First-principles data

Q: What does DFT-PBEsol give for In2AlPSb2 [Cm]?
A: The shortest interatomic distance is 2.361 angstrom.

Q: What does PET-OMat-S+D3(BJ) (machine-learned potential) give for a neutral missing Te atom (VTe) in rhombohedral Li2GeTeO6 [R3] (40-atom cell, from the pure elements)?
A: The defect formation energy is 12.15 eV.

Task: estimate the HSEsol result for rhombohedral ordered Mg0.5Zn0.5Si0.5Ge0.5O3 [R3].
Answer: computed band gap 5.17 eV

Q: What does revPBE give for monoclinic TaLu2AsO8 [Cm]?
A: The V/N is 12.5 Å³/atom.

Task: estimate the rSCAN result for a neutral missing Al atom (VAl) (site 3 of 4) in orthorhombic Al5Ta3 [Pmmm] (32-atom cell).
Answer: N(E) within ~0.4 eV of EF 0.451 states/eV per atom

Task: estimate the DFT-PBEsol result for MgCl2 [P42/mnm] (under -1% of biaxial strain in the (001) plane).
Answer: computed largest Eg near the Fermi energy 4.400 eV and computed HOMO-LUMO energy gap ΔEHL 4.400 eV
When unstrained MgCl2 (R-3m) is measured, the band gap is 7.5 eV (estimated from Cl K X-ray emission and absorption spectra).

Task: estimate the WC result for the (1 1 0) face of fct PtFe (11.4 Å film).
Answer: N(E) within ~0.2 eV of EF 0.872 states/eV per atom and maximum local spin moment 3.167 μB

Q: What does DFT-PBE give for a (11-20)-oriented slab of ordered Ga0.6Al0.4Sb (about 9 Å thick ({110} on the underlying cubic axes), with Bi for the outermost Sb)?
A: The computed minimum direct band gap is 0.813 eV.

Task: estimate the DFT-r2SCAN result for monoclinic PtPdSi [Pm].
Answer: N(E) within ~0.4 eV of EF 0.184 states/eV per atom

Task: estimate the PW91 result for Ti2TaNbSi4 [Pmm2].
Answer: N(E) within ~0.4 eV of EF 0.512 states/eV per atom

Q: What does HSE06@PBE give for the (11-20) face of ilmenite-type ZnGeO3 [R-3] (10.0 Å film) (remark: doubtful: the cells may differ in a second way, such as a distortion that only some of them made, so their differences needn't come from the stated change)?
A: The valence band maximum below the vacuum level is 8.69 eV.

Task: estimate the DFT-PBEsol result for a (110)-oriented slab of GaPt (about 10 Å thick, with Al for the outermost Ga).
Answer: N(E) within ~0.2 eV of EF 0.381 states/eV per atom

Task: estimate the DFT-PBE result for rhombohedral ordered Sc0.5Al0.5N [R-3m].
Answer: computed minimum direct band gap 2.548 eV

Task: estimate the r2SCAN+D3(BJ) result for a two-dimensional structure of monoclinic HfS3 [P21/m] (1 layer).
Answer: electron affinity χ 4.74 eV

Task: estimate the DFT-PBEsol result for the (10-10) face of hexagonal Ga2InTl3C3 [P-62m] (21.4 Å film).
Answer: surface energy 1.05 J m-2

Task: estimate the MACE-MPA-0 (machine-learned potential) result for the (11-20) surface of CdAs2O6 [P-31m] (4.9 Å film).
Answer: surface energy 0.65 J m-2